Compound  Symmetry  System  Functional  Remark  Result  experiment
GaPbIO6  P312  +1% biaxial strain in the (0001) plane  SCAN  -  volume 14.0 Å³/atom  -
CdBe₄SSe₄  I-4m2  -  r²SCAN  -  lowest optical phonon at the zone centre (negative if imaginary) 49.89 cm⁻¹; mean electronic relative permittivity 5.737; long-wavelength refractive index (mean over directions) 2.395; birefringence (extraordinary less ordinary index) 0.051  -
B₂NP  Pmc2₁  (001) in-plane biaxial strain of +1.2%  GGA-PBEsol  -  lowest optical phonon at the zone centre (negative if imaginary) 242.4 cm⁻¹; mean lattice thermal conductivity at 300 K 109.0 W/(m K); mean lattice thermal conductivity at 300 K with a single isotope of each element 116.3 W/(m K)  -
ordered Si₀.₁₂₅Ge₀.₈₇₅  P-4m2  -  r2SCAN+SOC  -  volume 22.4 Å³/atom  -
BaSrBiTaO₆  Cm  -  r²SCAN  -  lattice constant a 10.31 Å; lattice constant b 5.982 Å; lattice constant c 6.050 Å; density 7.722 g/cm³; mean distance to the nearest neighbour 2.139 Å; β of the conventional cell 124.9 °  -
Ti₂Ru  I4/mmm  -  vdW-DF3-opt1  -  density of states within about 0.2 eV of the Fermi level 0.974 states/eV per atom; mean Fermi velocity 3.180 10⁵ m/s  -
CePdGa₆  P4/mmm  -  GGA-PBEsol  -  net magnetic moment 0.03 μB/atom  saturation moment per atom = 0.1375 μB (layered tetragonal, single crystal, in a saturating field, 2 K, SQUID magnetization)
BaPdO₃  P6₃mc  -  GGA-PBEsol  -  volume 14.8 Å³/atom  -
CrB-type YGe  -  -  HSE  -  volume 22.6 Å³/atom  -
Rb2CrBr4  I4/mmm  -  PET-OMat-S (machine-learned potential)  -  bulk modulus 16 GPa  -
Ga2Te5  I4/m  +1.5% uniaxial strain along [100]  MACE-MPA-0 (machine-learned potential)  -  energy relative to the unstrained cell 0.711 meV/atom; uniaxial stress, positive in tension 0.453 GPa  -
NbAuAl  I4mm  -  r²SCAN  -  density of states within about 0.2 eV of the Fermi level 0.548 states/eV per atom; mean Fermi velocity 3.931 10⁵ m/s; Drude plasma energy (mean over directions) 4.170 eV; Drude plasma energy (in the basal plane) 4.693 eV; Drude plasma energy (along c) 2.848 eV; resistivity times mean free path, ρλ (mean over directions) 12.82 10⁻¹⁶ Ω m²  -
Ge₂BiGaSe₅  Cm  -  TASK  -  theoretical band gap 0.91 eV  -
ordered Cd₀.₂Zn₀.₈Se₀.₂Te₀.₈  R3m  under biaxial strain of +2.4% in the (10-10) plane, other dimensions fixed  r²SCAN  -  lowest optical phonon at the zone centre (negative if imaginary) 28.08 cm⁻¹  -
MgGa2Ge  P4/mmm  -  r²SCAN  doubtful: it relaxed to a cell whose proportions differ from the given one's by over 8%  volume 18.1 Å³/atom  -
CuIn  P63/mmc  -3% uniaxial strain along [1-100]  r²SCAN  doubtful: the k-mesh, or the interpolation on it, may be too coarse; without LO-TO splitting  highest zone-center phonon frequency 235 cm-1  -
LaScGa2  P4/mmm  -1% uniaxial strain along [001]  optB88-vdW  -  theoretical band gap 0.00 eV  -
HfMoTi₂N₄  Pmm2  -  PET-MAD-S 1.6 (machine-learned potential)  -  shear modulus (Hill average) 190.0 GPa; Young's modulus (Hill average) 456.4 GPa; Poisson's ratio (Hill average) 0.201; longitudinal speed of sound in a polycrystal 7.597 km/s; transverse speed of sound in a polycrystal 4.646 km/s; elastic Debye temperature 707.6 K  -
SrCuGe₃  I4mm  -  GGA-PBEsol  -  resistivity times mean free path, ρλ (along c) 64.04 10⁻¹⁶ Ω m²  -
SrAg₄Sb₂  R-3m  uniaxial [11-20] strain of +2%  r²SCAN  -  density of states within about 0.2 eV of the Fermi level 0.116 states/eV per atom; energy relative to the unstrained cell 1.133 meV/atom; uniaxial stress, positive in tension 0.972 GPa  -
ordered Ta₁.₅Nb₀.₅HfC₃  P3m1  -  PBEsol+DMFT  -  largest lasting moment of a d shell in the paramagnet 0.000 μB; largest instantaneous moment of a d shell 1.654 μB; mass enhancement of the quasiparticles 1.013  -
ordered MgSn₀.₅Ge₀.₅As₂  I-4  -  GGA-PBEsol  -  bulk modulus 54 GPa  -
Ba₂LuPO₆  Fm-3m  -  LDA  -  mean electron effective mass 0.48 m_e  -
HfTi₂Au₉  P-3m1  -  optB88-vdW  -  theoretical band gap 0.00 eV  -
Pt3Ag2Cu  P-3m1  -  LDA  -  density of states within about 0.2 eV of the Fermi level 0.399 states/eV per atom  -
PtNiSe₄  P2/m  constrained to the PtNiS₄ lattice  HSE06+D3(BJ)  -  lowest optical phonon at the zone centre (negative if imaginary) 88.16 cm⁻¹  -
CaRhO6I  P312  on the lattice of BaRhO6I  DD-RSH-CAM  -  theoretical smallest direct gap 4.678 eV  -
BaRh₃Ga₂  P6/mmm  -  SevenNet-0 (machine-learned potential)  -  elastic constant C44 52.23 GPa; Poisson's ratio (Hill average) 0.333; longitudinal speed of sound in a polycrystal 4.276 km/s; transverse speed of sound in a polycrystal 2.140 km/s; elastic Debye temperature 267.9 K  -
Mg₂AgAlS₄  I-42m  -  r2SCAN+D3(BJ)  -  volume 21.6 Å³/atom  -
ordered Cd₀.₂₅Zn₀.₇₅Se  R3m  (11-20) in-plane biaxial strain of -2.4%  Stillinger-Weber (force field)  without LO-TO splitting  highest zone-center phonon frequency 339 cm-1  -
KAgCdS₂  P2/c  -  r²SCAN  -  mean electronic relative permittivity 4.452; long-wavelength refractive index (mean over directions) 2.110  -
MgLaCuZn  F-43m  -  GGA-PBEsol  -  elastic Debye temperature 254.7 K  -